Calculated properties

P substituting for S in Mg4SSe3 [Pmn21] (1 in 4) was studied in DFT-r2SCAN, where its unit-cell parameter a equals 8.413 Å, its unit-cell edge length b equals 7.255 Å, its cell parameter along the c axis equals 6.691 Å, its average nearest-neighbor distance at the 4-coordinate dopant site equals 2.540 Å and its ΔV_atom/V_atom equals 0.670 %. AuBaSiZn2 [I4mm, tetragonal] was studied in DFT-r2SCAN, where its unit-cell parameter a equals 4.425 Å, its cell parameter along the c axis equals 10.93 Å, its crystallographic density D_x equals 7.653 g/cc, its average nearest-neighbor distance ⟨d_NN⟩ equals 2.747 Å and its shortest interatomic distance equals 2.574 Å. Experiment gives Sc2Si2O7 (C2/m) a = 6.503, b = 8.498, c = 4.682 Å (structure refinement, on the paper's own axes). thortveitite (scandium disilicate) [C2/m, monoclinic] was studied in DFT-HSE06, where its unit-cell parameter a equals 6.504 Å, its unit-cell edge length b equals 8.527 Å and its cell parameter along the c axis equals 4.692 Å. Within DFT-r2SCAN, P substituting for Cu in Ca2CuO3 [Immm] (1 in 5) is found to have a unit-cell parameter a of 3.344 Å, a unit-cell edge length b of 3.710 Å, a cell parameter along the c axis of 12.30 Å, an average nearest-neighbor distance at the 4-coordinate dopant site of 1.867 Å and a ΔV_atom/V_atom of 2.624 %. A substitutional Nb impurity at the Ta site (NbTa) (next to 3 Se and 3 Te) in Se3TaTeW [P3m1, trigonal] (1 in 8) was studied in r2SCAN+rVV10, where its unit-cell parameter a equals 3.433 Å, its cell parameter along the c axis equals 26.62 Å, its average nearest-neighbor distance at the 6-coordinate dopant site equals 2.682 Å and its ΔV_atom/V_atom equals 0.204 %. Within r2SCAN+rVV10, BiGeTe3 [P2_1/m, monoclinic] is found to have a unit-cell parameter a of 7.208 Å, a unit-cell edge length b of 4.197 Å, a cell parameter along the c axis of 10.42 Å, a crystallographic density D_x of 7.093 g/cc, an average nearest-neighbor distance ⟨d_NN⟩ of 2.879 Å and a β angle of the conventional unit cell of 99.28 degrees. A substitutional Cs impurity at the Rb site (CsRb) (site 1 of 2) in I4InRb3 [Cmmm, orthorhombic] (1 in 12) was studied in DFT-HSE06, where its unit-cell parameter a equals 10.43 Å, its unit-cell edge length b equals 14.74 Å, its cell parameter along the c axis equals 5.214 Å, its average nearest-neighbor distance at the 6-coordinate dopant site equals 3.845 Å and its ΔV_atom/V_atom equals 0.929 %. A substitutional Mn impurity at the vanadium site (Mn_V) in AlF9V2 [P-3m1, trigonal] (1 in 6) was studied in DFT-r2SCAN, where its unit-cell parameter a equals 5.347 Å, its cell parameter along the c axis equals 6.557 Å, its average nearest-neighbor distance at the 6-coordinate dopant site equals 2.029 Å and its ΔV_atom/V_atom equals 0.426 %. Within DFT-r2SCAN, K2MgS4Zr [P2/m, monoclinic] is found to have a unit-cell parameter a of 6.642 Å, a unit-cell edge length b of 3.835 Å, a cell parameter along the c axis of 7.585 Å, a crystallographic density D_x of 2.896 g/cc, an average nearest-neighbor distance ⟨d_NN⟩ of 2.722 Å and a β angle of the conventional unit cell of 107.1 degrees. Within DFT-r2SCAN, Bi substituting for Zr (site 2 of 2) in CaSc2Zr3N6 [P-1] (1 in 9) is found to have a unit-cell parameter a of 3.269 Å, a unit-cell edge length b of 6.575 Å, a cell parameter along the c axis of 7.311 Å, an average nearest-neighbor distance at the 6-coordinate dopant site of 2.433 Å and a ΔV_atom/V_atom of 2.123 %. N substituting for O (next to 1 Hf and 1 Zr) in Ba3Hf2ZrO9 [P-3m1] (1 in 18) was studied in DFT-r2SCAN, where its unit-cell parameter a equals 5.934 Å, its cell parameter along the c axis equals 7.266 Å, its average nearest-neighbor distance at the 2-coordinate dopant site equals 2.177 Å and its ΔV_atom/V_atom equals 0.746 %. When ZnMoO4 (P2/c) is measured, a = 4.699, b = 5.749, c = 4.904 Å (powder X-ray diffraction, on the paper's own axes). When ZnMoO4 (P-1) is measured, the density is 4.34 g/cm³. wolframite-type zinc molybdate was studied in DFT-HSE06, where its unit-cell parameter a equals 4.700 Å, its unit-cell edge length b equals 5.781 Å, its cell parameter along the c axis equals 4.854 Å, its crystallographic density D_x equals 5.674 g/cc, its average nearest-neighbor distance ⟨d_NN⟩ equals 1.837 Å and its β angle of the conventional unit cell equals 90.53 degrees.